Simulation summary

Compound	Space group	System	Method	Volume [Å³ per atom]	expt.
triclinic RbScGeBr3Cl3	P1	-	mBEEF	34	-
trigonal SrV2PdSe8	P-3	-	HSE06	25	-
tetragonal Ba2PtH4	I4/mmm	-	PET-OMat-S (machine-learned potential)	18	-
orthorhombic Ti3C	Immm	-	HSE06	14	-
tetragonal BaIn2Ga2	I4/mmm	-	PET-MAD-S 1.6 (machine-learned potential)	26	-
orthorhombic Rb2TlI3	Immm	-	SOGGA	45	-
tetragonal YZrPb	P4/nmm	-	r2SCAN	27	-
orthorhombic Ba4P2O	Cmce	-	HISS+SOC	32	-
monoclinic BeZn3Hg2S5Se	Cm	-	PBEsol	21	-
orthorhombic Al4CO4	Cmc21	-	r2SCAN	12	volume 12.46 Å³/atom (diffraction)
tetragonal Cu4ZrS4	I-42m	-0.8% biaxial strain in the (110) plane	MACE-MPA-0 (machine-learned potential)	18	-
rhombohedral Cd5PbSSe5	R3	-	PBEsol	29	-
HfTiCu	I4mm	-	PBEsol	16	-
MgZn4Se2Te3	I-4m2	-	SevenNet-0 (machine-learned potential)	28	-
cubic Co2CuAl	Fm-3m	-	revTPSS	11	-
Mg3Ca	P63/mmc	-	HSE06	27	-
orthorhombic KAg2Cl3	Immm	-	GAM	28	-
tetragonal IrCuZnGa	I-4m2	-	r2SCAN	13	-
orthorhombic TiVRu2N2	Imm2	-	PET-OMAD-S (machine-learned potential)	11	-
ZnTe	F-43m	-0.8% uniaxial strain along [111]	r2SCAN	28	unstrained ZnTe (F-43m): volume 28.22 Å³/atom (diffraction)
BaSr2I6	R-3m	-	r²SCAN+rVV10	47	-
monoclinic Hf4ZrTiN4	P2/m	-	HSE06	13	-
RbAgF2	R-3m	-	HSE06	26	-
orthorhombic Cu2Ag3	Immm	-	r2SCAN	15	-